crystal  symmetry  case  method  volume per atom [Å³/atom]  observed
NbTaMg4N6  Cm  -  r²SCAN  13  -
half-Heusler BiNiY  -  -  LDA  21  -
cotunnite HfO2  Pnma  uniaxially strained by -1% along [010]  PBEsol  10  unstrained HfO2 (P21/c): volume 11.53 Å³/atom (diffraction)
BaSr3Ga4Si4  P-6m2  -  PBEsol  24  -
SnSiO4  I-4  P = 2.5 GPa  HSE06  17  -
RhTiBaP2  F222  -  SevenNet-l3i5 (machine-learned potential)  21  -
AgCuPtSb  F-43m  -  vdW-DF3-opt2  17  -
MgY2Rh2  Immm  -  r²SCAN  21  -
EuPdZnAl2  Fmm2  -  PBEsol  19  -
LaSeCl  F-43m  -  SevenNet-0+D3(BJ) (machine-learned potential)  28  -
GaInTe2  Pmn21  -  PET-OMAD-S (machine-learned potential)  27  -
PtLa2Ge3  Pmm2  -  r2SCAN+SOC  23  -